Calculated properties

Crystal & Symmetry & Theory & Remark & Calculated band gap [eV] & experiment \\
\hline
tetragonal Au$_3$MgBa$_2$Sb$_4$ & P$\bar{4}$m2 & r²SCAN+rVV10 & - & 0.00 & - \\
monoclinic Y$_6$C$_2$TeS$_3$ & C2/m & HSE06 & - & 0.00 & - \\
orthorhombic Sn$_2$ScCuS$_5$ & Cmc2$_1$ & r2SCAN & - & 0.34 & - \\
triclinic NbY$_3$O$_7$ & P$\bar{1}$ & HSE06 & - & 4.46 & - \\
monoclinic C$_2$H$_7$N$_3$S & P2$_1$/c & r²SCAN+rVV10 & - & 4.10 & - \\
orthorhombic Rh$_3$Cs$_2$S$_4$ & Fmmm & HSE06 & - & 1.27 & - \\
tetragonal Al$_2$PtLaGe & I4mm & r2SCAN & - & 0.00 & - \\
monoclinic Hf$_2$Ce$_5$O$_{12}$ & C2/m & HSE06 & - & 0.21 & - \\
triclinic C$_{28}$H$_{32}$N$_6$ & P$\bar{1}$ & HSE06 & - & 4.49 & - \\
Cs3PaTe4 & Cmmm & HSE06 & - & 1.50 & - \\
monoclinic UCdNa$_2$S$_4$ & P2/m & HSE06 & - & 2.56 & - \\
Ba3MoO6 & R-3 & HSE06 & - & 3.76 & - \\
orthorhombic Rb$_2$TeS$_2$ & Cmc2$_1$ & r²SCAN+rVV10 & - & 1.39 & - \\
CaAl2Si2-type Cd$_2$BaAs$_2$ & - & HSE06 & - & 0.98 & band gap 0.73 eV (powder, photoluminescence) \\
tetragonal Au$_2$SrS$_2$ & I4$_1$/amd & HSE06 & - & 2.42 & - \\
PrPtF7 & P21/c & HSE06 & 4f levels left out & 4.75 & - \\
orthorhombic B$_3$N$_3$H$_6$Cl$_6$ & Pnma & HSE06 & - & 7.39 & - \\
cubic Tl$_2$SI$_6$ & Fm$\bar{3}$m & HSE06 & - & 0.74 & - \\
cubic KFr$_2$SbBr$_6$ & Fm$\bar{3}$m & HSE06 & - & 3.60 & - \\
monoclinic Y$_4$CTeSe$_2$ & P2/m & HSE06 & - & 0.00 & - \\
ScCoAl & Pnma & r2SCAN & - & 0.00 & - \\
RaSr2In6O12 & P-6 & HSE06 & - & 3.35 & - \\
monoclinic BeCeRbSe$_4$ & P2$_1$/m & HSE06 & - & 0.00 & - \\
Mg14ZnCoO16 & P4/mmm & HSE06 & - & 4.67 & - \\
rhombohedral SnYbF$_6$ & R$\bar{3}$ & r2SCAN & - & 0.00 & - \\
orthorhombic CrLaN$_2$ & Cmce & HSE06 & - & 0.00 & - \\
trigonal WSc$_2$O$_6$ & P321 & HSE06 & - & 4.55 & - \\
NaSn(BF4)F2 & P1 & r2SCAN & - & 4.90 & - \\
Ba3AgSb2O9 & P-3m1 & HSE06 & - & 0.00 & - \\
orthorhombic NiMgSi & Pnma & HSE06 & - & 0.00 & - \\
orthorhombic HgLiNaBr$_4$ & Imma & HSE06 & - & 2.91 & - \\
monoclinic ordered NiGe$_{0.75}$Si$_{0.25}$ & P2$_1$/m & HSE06 & - & 0.00 & - \\